A (10-1)-oriented surface of SrLa7Cu4Sn4O24 (Pm, #6) was studied in r2SCAN meta-GGA, where its non-dissociative H2 adsorption energy with the r2SCAN functional equals -0.12 eV.
PrAgOSe (P4/nmm, #129) was studied in HSE06 hybrid DFT, where its theoretical density equals 7.20 g/cm^3 and its energy relative to competing phases equals -18 meV atom⁻¹.
Within r2SCAN meta-GGA, Sc3N2 (R-3m, #166) is found to have a net magnetization of 0.00 μB per atom.
Within r2SCAN meta-GGA, NiO (Fm-3m) is found to have a theoretical density of 6.88 g/cm^3, an energy relative to competing phases of -60 meV atom⁻¹ and an atomization energy per atom of 4.91 eV/atom. When it is measured, the density is 6793 kg/m³, or 6.793 g/cm³ (NaCl type) and the cohesive energy is 4.8 eV per atom.
Within r2SCAN meta-GGA, a (01-1)-oriented surface of Ta3Ni7 (P-1, #2) (remark: on (01−1), C next to Ni, H to Ni and Ta) is found to have a dissociation barrier of adsorbed CH4 (r2SCAN) of 0.46 eV, a kinetic barrier to dissociative adsorption of CH4 gas with the r2SCAN meta-GGA of 0.273 eV and a DFT-r2SCAN transition-state energy for bond cleavage in CH4 of 0.27 eV.
Within r²SCANh, Zn12TiGe5O24 (P1, #1) is found to have a formation energy from the elements of -1.87 eV/atom.
Within r2SCAN meta-GGA, LaRh3 (R-3m, #166) is found to have a cell volume per atom of 18.1 Å³ per atom. Experimentally, LaRh3 (R-3m) has a volume of 18.06 Å³/atom (diffraction).
A (010)-oriented surface of GeW2O8 (P2/c, #13) was studied in r2SCAN meta-GGA, where its surface energy equals 0.40 J m⁻².